- MgTa2O6 (magnesium tantalate) (P4_2/mnm, No. 136), -3% biaxial strain in the (001) plane: DFT-PBEsol atomic volume 11 Å3/atom; vs expt.: unstrained MgTa2O6 (P42/mnm): volume 11.38 Å³/atom (diffraction)
- K2PtS2 (Cmc2_1, No. 36), at 1 GPa: DFT-r2SCAN atomic volume 24 Å3/atom; vs expt.: K2PtS2 (Immm) at ambient pressure: volume 23.82 Å³/atom (diffraction)
- Ti2Ta5Hf (I4/mmm): DFT-PBEsol atomic volume 18 Å3/atom
- Cu3AuZn4 (P4/mmm, No. 123): DFT-PBEsol atomic volume 13 Å3/atom
- ScSbSe (I4/mmm, No. 139): DFT-PBEsol atomic volume 22 Å3/atom
- Au2PdIn (I-4m2, No. 119): WC atomic volume 17 Å3/atom
- Ba6InGaO10 (I-42m, No. 121), +3% biaxial strain in the (001) plane: r²SCAN+D3(BJ) atomic volume 18 Å3/atom
- CaZnP (C2/m), +1% uniaxial strain along [010]: DFT-r2SCAN atomic volume 21 Å3/atom